Calculated properties

rhombohedral ZnGeN₂ in R3m by DFT-PBE (remark: without LO-TO splitting) -> highest phonon wavenumber at q = 0 (without LO–TO splitting) 741 1/cm [observed: ZnGeN2 (Pna21): highest zone-centre phonon 785.9 cm⁻¹ (single crystal, polarized micro-Raman)]
cubic Al₂CoRu in Fm-3m, -1.6% strain applied along the [111] axis by DFT-PBE (remark: without LO-TO splitting) -> highest phonon wavenumber at q = 0 (without LO–TO splitting) 360 1/cm
orthorhombic TlKTe in Pnma by PET-MAD-S 1.6 (machine-learned potential) (remark: without LO-TO splitting) -> highest phonon wavenumber at q = 0 (without LO–TO splitting) 132 1/cm
As₂Te₃, 2D slab, biaxially strained in plane by +1.6% by CHGNet 0.3.0 (machine-learned potential) (remark: without LO-TO splitting) -> highest phonon wavenumber at q = 0 (without LO–TO splitting) 195 1/cm
orthorhombic Ti₂ScKO₆ in Pmm2 by SevenNet-l3i5 (machine-learned potential) (remark: without LO-TO splitting) -> highest phonon wavenumber at q = 0 (without LO–TO splitting) 763 1/cm
B2NP in P-6m2 by rev-vdW-DF2 (remark: without LO-TO splitting) -> highest phonon wavenumber at q = 0 (without LO–TO splitting) 1340 1/cm
cubic BSb in F-43m by DFT-PBEsol (remark: without LO-TO splitting) -> highest phonon wavenumber at q = 0 (without LO–TO splitting) 595 1/cm
tetragonal Al₂Ru in I4/mmm, +1% biaxial strain parallel to (001) by MACE-MPA-0 (machine-learned potential) (remark: without LO-TO splitting) -> highest phonon wavenumber at q = 0 (without LO–TO splitting) 413 1/cm
tetragonal GeZr₃O₈ in P-4m2 by MACE-MPA-0 (machine-learned potential) (remark: without LO-TO splitting) -> highest phonon wavenumber at q = 0 (without LO–TO splitting) 647 1/cm
CaCl2-type CaBr2 in Pnnm, +2.4% biaxial strain in the (100) plane, other dimensions held by DFT-PBEsol (remark: without LO-TO splitting) -> highest phonon wavenumber at q = 0 (without LO–TO splitting) 197 1/cm
MoO3 in Pm-3m by DFT-PBE (remark: without LO-TO splitting) -> highest phonon wavenumber at q = 0 (without LO–TO splitting) 517 1/cm [observed: MoO3 (Pnma): highest zone-centre phonon 1004 cm⁻¹ (298 K, b_u Mo-O stretch, infrared)]
SrB6 in Pm-3m by PET-OMAD-S (machine-learned potential) (remark: without LO-TO splitting) -> highest phonon wavenumber at q = 0 (without LO–TO splitting) 1184 1/cm
tetragonal SnSi₄Ge₅ in I-4m2, -3.6% biaxial strain parallel to (001) by DFT-r2SCAN (remark: without LO-TO splitting) -> highest phonon wavenumber at q = 0 (without LO–TO splitting) 424 1/cm
WZ InP by GFN1-xTB (tight binding) (remark: without LO-TO splitting) -> highest phonon wavenumber at q = 0 (without LO–TO splitting) 336 1/cm [observed: InP (F-43m): highest zone-centre phonon 304 cm⁻¹ (at room temperature, by Raman scattering, on a single crystal)]
tetragonal NiPdGeSi in P4mm by PET-OMat-S (machine-learned potential) (remark: without LO-TO splitting) -> highest phonon wavenumber at q = 0 (without LO–TO splitting) 345 1/cm
tetragonal In₃PAs₂ in I-4m2 by PET-OMAD-S (machine-learned potential) (remark: without LO-TO splitting) -> highest phonon wavenumber at q = 0 (without LO–TO splitting) 299 1/cm
orthorhombic AlGaP₂ in Pmc2₁, +2.4% strain along [001], no Poisson relaxation by DFT-PBEsol (remark: without LO-TO splitting) -> highest phonon wavenumber at q = 0 (without LO–TO splitting) 423 1/cm
orthorhombic SiGe in Pmm2, +2.4% biaxial strain parallel to (001) by GFN1-xTB (tight binding) (remark: without LO-TO splitting) -> highest phonon wavenumber at q = 0 (without LO–TO splitting) 381 1/cm [observed: Si0.5Ge0.5 (diamond-type random alloy, Fd-3m): highest zone-centre phonon 490 cm⁻¹ (film, 300 K, Raman scattering)]
trigonal Al₂GaAs₂Sb in P3m1 by PET-OMAD-S (machine-learned potential) (remark: without LO-TO splitting) -> highest phonon wavenumber at q = 0 (without LO–TO splitting) 354 1/cm
rhombohedral AlLuGa₂O₆ in R3 by SevenNet-0 (machine-learned potential) (remark: without LO-TO splitting) -> highest phonon wavenumber at q = 0 (without LO–TO splitting) 661 1/cm
orthorhombic MoTa in Cmmm by DFT-PBE (remark: without LO-TO splitting) -> highest phonon wavenumber at q = 0 (without LO–TO splitting) 214 1/cm
BaPd5 in P6/mmm by DFT-PBE (remark: without LO-TO splitting) -> highest phonon wavenumber at q = 0 (without LO–TO splitting) 214 1/cm
trigonal PtTe₂ in P-3m1, +2% biaxial strain parallel to (10-10) by rev-vdW-DF2 (remark: without LO-TO splitting) -> highest phonon wavenumber at q = 0 (without LO–TO splitting) 165 1/cm
cubic Ba₂AsTaO₆ in Fm-3m by DFT (LDA) (remark: without LO-TO splitting) -> highest phonon wavenumber at q = 0 (without LO–TO splitting) 793 1/cm
trigonal Ge₁₁Sn in P3m1 by GFN1-xTB (tight binding) (remark: without LO-TO splitting) -> highest phonon wavenumber at q = 0 (without LO–TO splitting) 242 1/cm
monoclinic NiMnP₂S₆ in C2 by DFT (LDA) (remark: without LO-TO splitting) -> highest phonon wavenumber at q = 0 (without LO–TO splitting) 548 1/cm
orthorhombic ZrSiO₄ in Cmmm, at the lattice parameters of TiSiO₄ by DFT-PBE (remark: without LO-TO splitting) -> highest phonon wavenumber at q = 0 (without LO–TO splitting) 959 1/cm [observed: unstrained ZrSiO4 (zircon, tetragonal, I41/amd): highest zone-centre phonon 1008 cm⁻¹ (Raman spectroscopy)]
ThAl2 in P6/mmm by DFT-PBEsol (remark: without LO-TO splitting) -> highest phonon wavenumber at q = 0 (without LO–TO splitting) 396 1/cm
zinc-blende ZnS in F-43m, +1% strain applied along the [111] axis by DFT-PBEsol (remark: without LO-TO splitting) -> highest phonon wavenumber at q = 0 (without LO–TO splitting) 279 1/cm [observed: unstrained ZnS (F-43m): highest zone-centre phonon 277 cm⁻¹ (Raman scattering at room temperature)]
rhombohedral AlGa₄N₅ in R-3m by SevenNet-l3i5 (machine-learned potential) (remark: without LO-TO splitting) -> highest phonon wavenumber at q = 0 (without LO–TO splitting) 771 1/cm
hexagonal diamond Si in P6₃/mmc, -1.2% strain applied along the [1-100] axis by SCC-DFTB (tight binding) (remark: without LO-TO splitting) -> highest phonon wavenumber at q = 0 (without LO–TO splitting) 510 1/cm [observed: unstrained Si (4-layer polytype, P63/mmc): highest zone-centre phonon 516 cm⁻¹ (powder, Raman at room temperature)]
rutile TiO₂, shear strain of +1.8% between the [110] and [001] directions by rigid-ion Morse (force field) (remark: without LO-TO splitting) -> highest phonon wavenumber at q = 0 (without LO–TO splitting) 883 1/cm [observed: unstrained TiO2 (rutile, P42/mnm): highest zone-centre phonon 24.78 THz (B2g mode, Raman scattering)]